DFT (PBEsol) predicts that Hf4Co7Ge6 (No. 229) (-1.2% isotropic strain within the (110) plane) has a mean atomic volume of 13 Å³ per atom.
GFN1-xTB (tight binding) predicts that ordered InP0.5As0.5 (No. 8) (-0.8% isotropic strain within the (001) plane) has a mean atomic volume of 27 Å³ per atom.
r2SCAN meta-GGA predicts that Ni3Sb (No. 221) has a mean atomic volume of 13 Å³ per atom. In the lab, Ni3Sb (Pmmn) shows a volume of 13.02 Å³/atom (diffraction).
DFT (PBE) gives MnP-type PtGe (+1% isotropic strain within the (001) plane) a mean atomic volume of 17 Å³ per atom. Measurements on unstrained PtGe (Pnma) find a volume of 16.14 Å³/atom (diffraction).
revPBE gives AuInSn3 (No. 9) (+1% isotropic strain within the (100) plane) a mean atomic volume of 28 Å³ per atom.
DFT (PBEsol) predicts that Ag5Cl4Br (C2/m) (+1.5% biaxial strain in the (001) plane) has a mean atomic volume of 21 Å³ per atom.
PBE+D3 gives RbNaHI (No. 99) (+2% [001] uniaxial strain) a mean atomic volume of 34 Å³ per atom.
DFT (PBEsol) gives NbMoCo (No. 46) a mean atomic volume of 14 Å³ per atom.